Stillinger-Weber (force field) predicts that Cd12Se9TeS2 (space group No. 8) has a volume of 28 Å³ per atom.
In the lab, Ti3Al (P63/mmc) shows a volume of 16.72 Å³/atom (300 K, diffraction). EAM (force field) gives Ti3Al (space group No. 194) a volume of 17 Å³ per atom.
In the lab, Te (P3221) shows a volume of 33.77 Å³/atom (diffraction). PET-OMat-S (machine-learned potential) predicts that Te-I (remark: doubtful: it relaxed to a cell whose proportions differ from the given one's by over 8%) has a volume of 35 Å³ per atom.
DFT-r2SCAN gives ordered Ge0.75Si0.25 (space group No. 115) a volume of 22 Å³ per atom.
DFT-PBE predicts that ordered Mo0.5W0.5O3 (space group No. 99) has a volume of 14 Å³ per atom.
DFT-PBEsol gives RbCuTiPN (space group No. 25) a volume of 20 Å³ per atom.
AM05 predicts that ordered Zr0.5Ti0.5O2 (space group No. 13) has a volume of 13 Å³ per atom.
DFT (LDA) predicts that ordered In0.5Al0.5Sb (space group No. 115) has a volume of 31 Å³ per atom.
PET-OMat-S+D3(BJ) (machine-learned potential) gives AlInGaSe2S (space group No. 8) a volume of 25 Å³ per atom.
DFT-PBEsol gives In2C3N6 (space group No. 167) a volume of 14 Å³ per atom.
DFT-PBE gives HfW2TiO8 (space group Pmmm) a volume of 12 Å³ per atom.
MACE-MPA-0 (machine-learned potential) gives ordered Ge0.5Sn0.25Si0.25O2 (space group No. 1) a volume of 18 Å³ per atom.
PET-MAD-S 1.6 (machine-learned potential) predicts that Zn4Sn2SiGeN8 (space group P1) has a volume of 12 Å³ per atom.
PET-MAD-S 1.6 (machine-learned potential) gives HgZn2SeTe2 (space group No. 156) a volume of 29 Å³ per atom.
MACE-MPA-0 (machine-learned potential) gives BaCuInH6 (space group No. 216) a volume of 13 Å³ per atom.
As measured, W (Im-3m) has a volume of 15.85 Å³/atom (298 K, diffraction). DFT-PBE predicts that W (space group No. 229) has a volume of 16 Å³ per atom.